Calculated properties

Hf4N4SO (space group Cmmm) by SevenNet-l3i5 (machine-learned potential) => elastic Debye temperature 262.1 K
AlCu (space group Pnma), on the lattice of AuAl by PET-OMat-S (machine-learned potential) => lowest optical phonon at the zone centre (negative if imaginary) 46.37 cm⁻¹
rocksalt CdO, -2.4% uniaxial strain along [001] by DFT-LDA => density of states within about 0.2 eV of the Fermi level 0.155 states/eV per atom, mean Fermi velocity 2.353 10⁵ m/s, energy relative to the unstrained cell 4.657 meV/atom, uniaxial stress, positive in tension -5.169 GPa
half-Heusler BiNiY (space group F-43m), at 2 GPa by WC (remark: doubtful: the gap is so narrow that the bands may be inverted) => hole mass (harmonic mean over directions) 0.193 m_e [measured: BiNiY (F-43m) at ambient pressure: hole mass 0.4 m_e (powder, 300 K, density-of-states mass from Seebeck and Hall data)]